DFT results

crystal & space group & theory & volume [Å³/atom] & experiment \\
\hline
CoAl₅Te₃O₁₈ & Cmm2, No. 35 & r2SCAN & 9.6 & - \\
NaScTi₁₅O₃₂ & Pmm2, No. 25 & B3LYP & 15.0 & - \\
AcOI & P4/nmm, No. 129 & r2SCAN+rVV10 & 27.8 & - \\
Al₈Si₁₅As₉ & P4̄m2, No. 115 & r2SCAN & 21.5 & - \\
Ba₃WC₃ & P6₃, No. 173 & r2SCAN & 27.0 & - \\
HfRu₂Ir₂Ga₃ & I4̄2d, No. 122 & r2SCAN+rVV10 & 14.3 & - \\
Zr₃AsSe₂ & P6̄m2, No. 187 & r2SCAN & 20.3 & - \\
In₂Se₃ & P6₃mc, No. 186 & r2SCAN+rVV10 & 25.5 & In2Se3 (R-3m): volume 27.85 Å³/atom (diffraction) \\
Y2CTe & R-3m & r2SCAN+rVV10 & 22.2 & - \\
Sr₂AuScO₄ & Imma, No. 74 & r2SCAN & 16.7 & - \\
TlAlSiO₄ & R3c, No. 161 & r2SCAN & 17.4 & TlAlSiO4 (P21/c): volume 15.04 Å³/atom (diffraction) \\
LiY3MgAs4 & P2/m & r2SCAN+rVV10 & 22.7 & - \\
Ba₇Ru₈O₂₄ & Pm3̄m, No. 221 & r2SCAN & 13.1 & - \\
Cs₂Zn₃Sn₂Bi₆ & I4̄3m, No. 217 & r2SCAN & 33.7 & - \\
LiSe & P63/mmc & r2SCAN+D4 & 19.2 & - \\
Zr6TaSbO17 & Ima2 & r2SCAN & 11.0 & - \\